Computed values

InScAl2N4 (Pm)
functional: GGA-PBE
mean atomic volume: 12.7 Å³ per atom

ordered PtNiGe₀.₅Si₁.₅ (Pm), biaxial ε∥ = -1%, (100) plane
functional: GGA-PBE
mean atomic volume: 14.0 Å³ per atom

Ta5WN3 (Cm)
functional: GGA-PBE
mean atomic volume: 13.3 Å³ per atom

ordered Cs₀.₇₅Rb₀.₂₅ (Fm3̄m), biaxial ε∥ = +1%, (111) plane
functional: GGA-PBE
mean atomic volume: 110.2 Å³ per atom

CuBiO₂ (P4mm)
functional: PBE+D4
mean atomic volume: 14.2 Å³ per atom

ordered AlP₀.₅As₀.₂₅Sb₀.₂₅ (Pmm2)
functional: LDA+SOC
mean atomic volume: 22.7 Å³ per atom

CsCl-type NiAl
functional: GGA-PBE
mean atomic volume: 12.1 Å³ per atom
experimental value: volume 11.96 Å³/atom (diffraction)

Si7C (Amm2), -3.6% biaxial strain in the (001) plane
functional: Tersoff (force field)
mean atomic volume: 16.3 Å³ per atom

ZrCuInBi (P4/nmm), biaxial ε∥ = -1%, (001) plane
functional: MACE-MPA-0 (machine-learned potential)
mean atomic volume: 21.4 Å³ per atom

HfTa₃O₈ (R3̄), external pressure of 1.5 GPa
functional: SevenNet-0 (machine-learned potential)
mean atomic volume: 11.2 Å³ per atom

MgZnTe2 (Cm)
functional: MACE-MPA-0 (machine-learned potential)
mean atomic volume: 32.3 Å³ per atom

YScO₃ (P3m1)
functional: MACE-MPA-0+D3(BJ) (machine-learned potential)
mean atomic volume: 12.4 Å³ per atom

Fe4Pt (I4/mmm)
functional: MACE-MPA-0 (machine-learned potential)
mean atomic volume: 12.8 Å³ per atom

ScTaV₄ (F4̄3m)
functional: GGA-PBE
mean atomic volume: 15.9 Å³ per atom

InNaO (P4/mmm)
functional: DFT-LDA
mean atomic volume: 15.8 Å³ per atom

sulvanite Cu3NbS4 (P-43m), -1% uniaxial strain along [001]
functional: MACE-MPA-0 (machine-learned potential)
mean atomic volume: 21.2 Å³ per atom
experimental value: unstrained Cu3NbS4 (P-43m): volume 20.80 Å³/atom (294 K, diffraction)

TiW₂NbO₈ (Pmmm), +3% [010] uniaxial strain
functional: GGA-PBEsol
mean atomic volume: 11.2 Å³ per atom

PdSi (Pmmn), external pressure of 1.5 GPa
functional: PET-OMat-S (machine-learned potential)
mean atomic volume: 14.3 Å³ per atom
experimental value: PdSi (Pnma) at ambient pressure: volume 14.51 Å³/atom (diffraction)

ordered InSe₀.₇₅S₀.₂₅ (P3m1)
functional: vdW-DF-C09
mean atomic volume: 28.5 Å³ per atom

Mn3AlC (Pm-3m)
functional: GGA-PBEsol
mean atomic volume: 10.6 Å³ per atom

ScYAl2O6 (R32), at 1.5 GPa
functional: GGA-PBEsol
mean atomic volume: 9.7 Å³ per atom

ordered NiGe₀.₂₅Si₀.₇₅ (R3)
functional: r²SCAN
mean atomic volume: 11.5 Å³ per atom

PtTe (R3̄m)
functional: GGA-PBEsol
mean atomic volume: 22.5 Å³ per atom
experimental value: volume 22.65 Å³/atom (diffraction)

Ga₂NP (R3m), external pressure of 6 GPa
functional: PET-MAD-S 1.6 (machine-learned potential)
mean atomic volume: 14.9 Å³ per atom